According to PBEsol+DMFT, tetragonal Fe₆PtNi (space group P4/mmm, tetragonal) (ordered P4/mmm structure with 67% unlike-atom pairs) has a largest lasting moment of a d shell in the paramagnet of 2.173 μB and a largest instantaneous moment of a d shell of 2.553 μB.

According to r2SCANh, As2S3 (space group Pnma) has a calculated smallest direct gap of 1.846 eV. Measurements on As2S3 (phase not stated) find a smallest direct gap of 2.9 eV (single crystal, 10 K, strong direct-transition edge, optical absorption).

According to GFN1-xTB (tight binding), hexagonal ordered Si₀.₅Sn₀.₅ (space group P6₃mc, hexagonal) has a volume of 27.5 Å³ per atom.

At the PBEsol+D3(BJ) level, monoclinic C₂H₆N₄O₂ (space group P2₁/c, monoclinic) (remark: doubtful: it includes the strain energy of another functional's geometry) shows an energy of formation of -0.46 eV per atom.

At the TPSS level, trigonal HfTaNbN₃ (space group P3m1, trigonal) shows a density of states within about 0.2 eV of the Fermi level of 0.418 states/eV per atom.

According to r2SCAN, cubic TaMoW₂ (space group Fm3̄m, cubic) has a Poisson's ratio (Hill average) of 0.313, a longitudinal speed of sound in a polycrystal of 5.167 km/s, a transverse speed of sound in a polycrystal of 2.695 km/s and an elastic Debye temperature of 354.0 K.

According to r2SCAN+D3(BJ), hexagonal WTi₃Se₈ (space group P6̄m2, hexagonal) has a density of 6.104 g/cm³, a mean distance to the nearest neighbour of 2.554 Å, a lattice constant a of 3.428 Å, a lattice constant c of 25.64 Å and a mean distance from the Ti site to its 6 nearest neighbours of 2.553 Å.

According to MACE-MPA-0 (machine-learned potential), tetragonal CrAl₃ (space group I4/mmm, tetragonal) (+1% [001] uniaxial strain) (remark: not the ground state) has a volume of 14.6 Å³ per atom.

At the HSE06 level, cubic Be₆CdHgTe₈ (space group F4̄3m, cubic) shows a volume of 25.4 Å³ per atom.

According to vdW-DF-cx, trigonal TaSn₄S₆Se₄ (space group P3m1, trigonal) has a density of states within about 0.4 eV of the Fermi level of 0.183 states/eV per atom.

According to PBEsol, hexagonal Zr₃O (space group P6₃22, hexagonal) (-1% (0001) biaxial strain) has a volume of 17.2 Å³ per atom. When unstrained Zr3O (R-3c) is measured, the volume is 17.83 Å³/atom (diffraction).

At the vdW-DF2 level, tetragonal Zr₈In₄Al₃Ga (space group I4/mmm, tetragonal) shows a density of states within about 0.4 eV of the Fermi level of 0.641 states/eV per atom.

According to MVS, cubic Ba2BiTaO6 (space group Fm-3m) has a hole mass (harmonic mean over directions) of 0.354 m_e.

According to Stillinger-Weber (force field), Zn4HgS4Te (space group Cm) has a bulk modulus of 84 GPa.

At the LDA level, triclinic C₅H₉Br₄Hg₂NO₂ (space group P1, triclinic) (remark: doubtful) shows a hole mass (harmonic mean over directions) of 1.796 m_e.

At the r2SCAN level, orthorhombic Ga₂CrTeO₈ (space group Cmmm, orthorhombic) (+2.4% (001) biaxial strain) (remark: doubtful: two programs disagree under PBEsol) shows an energy relative to the unstrained cell of 13.14 meV/atom.

At the LDA (VWN) level, Cu3Au-type VPt₃ (+2% (001) biaxial strain) shows a net moment of 0.32 μB per atom. Experiment gives unstrained VPt3 (Pm-3m) a saturation moment per atom of 0.025 μB (4.2 K, high-field magnetization to 150 kOe).

According to PBEsol, trigonal potassium hexachlororuthenate(IV) (space group P3̄m1, trigonal) has a reflectance at 589 nm of 10.78 %, a refractive index at 589 nm of 1.832, an extinction coefficient at 589 nm of 0.440, a refractive index at 193 nm of 1.275 and an extinction coefficient at 193 nm of 0.503.

At the r2SCAN level, tetragonal Ni₃Bi (space group I4/mmm, tetragonal) shows a lattice constant a of 3.813 Å, a lattice constant c of 7.456 Å, a density of 11.80 g/cm³ and a mean distance to the nearest neighbour of 2.666 Å.

According to HSEsol, monoclinic Pb₂Cu₂Cr₂TeS₅ (space group Pm, monoclinic) has a calculated band gap of 0.75 eV.

According to PBEsol+SOC, cubic CrPt₂Sn (space group Fm3̄m, cubic) (remark: not the ground state) has a density of states within about 0.2 eV of the Fermi level of 0.643 states/eV per atom, a largest spin moment on one atom of 3.212 μB and a largest orbital moment on one atom, in size of 0.037 μB.

According to sX-LDA, RbHg2ScTe4 (space group I222) (+0.75% shear strain between [010] and [100]) has a calculated smallest direct gap of 1.941 eV and a hole mass (harmonic mean over directions) of 1.825 m_e.

According to HSE06, tetragonal Ti₆VCrMn₈ (space group I4/mmm, tetragonal) has an energy of formation of 0.65 eV per atom.

According to TM, BaCu (space group Pnma) (remark: doubtful: it includes the strain energy of another functional's geometry) has an energy of formation of 0.11 eV per atom.